Calculated properties

When orthorhombic GaAl₂P₂Sb in Imm2, No. 44 (at the lattice parameters of GaAl₂P₂As) is calculated with GGA-PBEsol, the average nearest-neighbor distance is 2.364 angstrom and the average Sb-site bond length (4 nearest neighbors) is 2.531 angstrom.

When hexagonal Mg₇Li in P-6m2, No. 187 (-1.5% isotropic strain within the (0001) plane) is calculated with GGA-PBEsol, the mean atomic volume is 21.5 Å³/atom.

In experiments on Si3N4 (amorphous), the band gap is 5.0 eV (approximate value). We ran r2SCAN+D4 on beta-Si3N4 in P63/m (started as P63) and found that its calculated bandgap energy is 4.97 eV.

When orthorhombic InAlAsP in Pmm2, No. 25 is calculated with DFT-LDA (remark: doubtful: it includes the strain energy of another functional's geometry), the E_form is -0.34 eV atom⁻¹.

We ran r2SCAN+rVV10 on a 2D form of HfSSe and found that its E_vac − E_VBM is 6.15 eV.

When rhombohedral ScAlO₃ in R3m, No. 160 (+2% axial strain in the [11-20] direction) is calculated with HSE, the calculated direct gap Eg,dir is 6.202 eV.

We ran r²SCAN on tetragonal CsKMgS₂ in P-4m2, No. 115 and found that its E_form is -1.03 eV atom⁻¹.

We ran GGA-PBE on cubic NaLaRu₂O₆ in Fm-3m, No. 225 and found that its volumetric mass density is 6.327 g/cm³, its average nearest-neighbor distance is 2.124 angstrom, its a-axis lattice constant is 7.846 angstrom and its average Na-site bond length (12 nearest neighbors) is 2.774 angstrom.

We ran AM05 on Sc3Ga2AlN6 in Cm (+0.8% biaxial strain in the (100) plane) and found that its calculated direct gap Eg,dir is 2.350 eV.

We ran SevenNet-l3i5 (machine-learned potential) on tetragonal Ru₇Co in P4/mmm, No. 123 (+0.8% axial strain in the [001] direction) and found that its energy relative to the unstrained structure is 0.393 meV atom⁻¹ and its σ (uniaxial, tension positive) is 1.177 GPa.

We ran DFT-LDA on SnCl3 in P-31m and found that its total DOS at the Fermi energy is 0.861 states/eV per atom.

When orthorhombic Cr₂SO₉ in Cmmm, No. 65 is calculated with GGA-PBE, the volumetric mass density is 3.267 g/cm³, the average nearest-neighbor distance is 1.711 angstrom, the a-axis lattice constant is 6.892 angstrom, the cell parameter along the b axis is 11.58 angstrom, the unit cell dimension c is 3.568 angstrom and the average Cr-site bond length (6 nearest neighbors) is 1.818 angstrom.

We ran GGA-PBEsol on monoclinic Pd₂Ni₂SiGe₃ in Pm, No. 6 and found that its E_form is -0.47 eV atom⁻¹.

Measurements on YBa2Cu3O7 (Pmmm) find a = 3.819, b = 3.883, c = 11.669 Å (295 K, on the paper's own axes). Measurements on unstrained YBa2Cu3O7 (Pmmm) find a density of 6.38 g/cm³ (theoretical (fully dense) density). We ran GGA-PBEsol on orthorhombic YBa₂Cu₃O₇ (+1% axial strain in the [100] direction) and found that its a-axis lattice constant is 3.844 angstrom, its cell parameter along the b axis is 3.853 angstrom, its unit cell dimension c is 11.51 angstrom, its volumetric mass density is 6.489 g/cm³, its average nearest-neighbor distance is 2.079 angstrom and its d_min(Ba–first shell) is 2.732 angstrom.

When trigonal Ga₂Al₄NAs₅ in P3m1, No. 156 is calculated with PET-OMat-S (machine-learned potential) (remark: without LO-TO splitting), the maximum zone-center phonon frequency (no LO-TO splitting) is 693 cm^-1.

When trigonal YScInN₃ in P3m1, No. 156 (+1.6% biaxial strain parallel to (10-10), zero out-of-plane strain) is calculated with r²SCAN, the calculated direct gap Eg,dir is 2.392 eV.